[HSE06] SnIn2Se2Te2 (I-4m2): computed band gap = 0.00 eV
[r²SCAN] CuGe2As3 (Cc), at 1.5 GPa: computed band gap = 0.00 eV
[HSE06] double perovskite Ca3WO6, -1.2% [100] uniaxial strain: computed band gap = 4.67 eV; vs measured: unstrained Ca3WO6 (P21/c): band gap = 3.6 eV (powder, diffuse reflectance)
[OFR2] ordered HfSSe0.5Te0.5 (Cm), at 4 GPa: computed band gap = 0.00 eV
[r2SCANh] Rb2VSeCl5 (I4mm), on the lattice of Rb2NbSeCl5: computed band gap = 1.77 eV
[HSEsol] Ag4AlSnSb2 (P-4m2): computed band gap = 0.00 eV
[HISS] ScMnCl5 (C2/c): computed band gap = 5.42 eV
[r²SCAN] PdCu4 (C2/m): computed band gap = 0.00 eV
[HSE06+D3(BJ)] ZrP2O6H2 (P-3m1), lattice parameters set to ZrP2O6F2 values: computed band gap = 6.19 eV
[HSE06] InSb (Cmcm), +1% biaxial strain parallel to (100): computed band gap = 0.00 eV; vs measured: unstrained InSb (zincblende, F-43m): band gap = 0.18 eV (298 K)
[LDA] Ti3SiB (Cmcm), at 6 GPa: computed band gap = 0.00 eV
[mBJ] C10H14O4Pt (P-1): computed band gap = 2.91 eV
[GW (G0W0 from HSE06)] NaLiWO4 (I-4): computed band gap = 7.86 eV
[HSE06] YPd2Mg3 (P6/mmm): computed band gap = 0.00 eV
[LAK] BiGa3N4 (Pmm2): computed band gap = 0.00 eV
[sX-LDA] Sc2InTe (P63/mmc), lattice parameters set to Sc2InSe values: computed band gap = 0.00 eV